Simulation summary

Crystal  Space group  Functional  Average volume per atom [Å³ per atom]  experimental value
Ga1 Pd1 Pt2  P4/mmm  r²SCAN  14.8  -
Mg1 N2 Zn2  C2/c  r²SCAN  11.4  -
bismuth copper oxyselenide (BiCuOSe)  P4/nmm  r2SCAN+rVV10  17.1  -
B6 Fe6 Sc1  Cmmm  r²SCAN  9.3  -
Ba1 O5 Os1  Cm  r2SCAN+rVV10  15.6  -
Cs1 Te3 Y2  P63/mmc  GGA-PBE  36.4  -
Ga1 Pt5  P-62m  r²SCAN  15.2  -
Ac2 In1 Tl1  Pm-3m  r2SCAN+rVV10  34.2  -
Se2 Sr1 Tl2 Xe1  R-3m  rev-vdW-DF2  38.5  -
Cu8 Ir1  P-31m  r²SCAN  11.9  -
Ba1 S3 Sb1  P21/c  r2SCAN+rVV10  27.2  -
Ga2 Ge1 Rh2  P-3m1  r²SCAN  15.5  -
Bi1 Ho1 O3  R3c  r²SCAN  15.6  -
Bi1 Ca1 Pt1  F-43m  r2SCAN+rVV10  25.3  -
Ge2 S2 Se1 Te1  C2  r2SCAN+rVV10  27.3  -
Na1 Si1 Y1  Cmcm  r2SCAN+rVV10  26.1  -
thallium tetrafluoroborate (TlBF4)  Pnma  r2SCAN+rVV10  14.7  volume = 16.17 Å³/atom (diffraction)
Be4TeSe3  P3m1  vdW-DF-cx  18.5  -
Al1 Cu2 O4 Sc1  C2/m  r²SCAN  11.3  -
Be1 Li1 P1  P4/nmm  r²SCAN  13.0  volume = 13.15 Å³/atom (diffraction)
P4 Th1 Y3  Pm-3m  r²SCAN  23.6  -
1T-titanium diselenide  P-3m1  r2SCAN+D4  22.3  volume = 21.60 Å³/atom (diffraction)
Co1 Nb1 O6 Pb2  I4mm  r2SCAN+U  13.8  -
hexagonal Y2O2S  P-3m1  HSE  16.3  -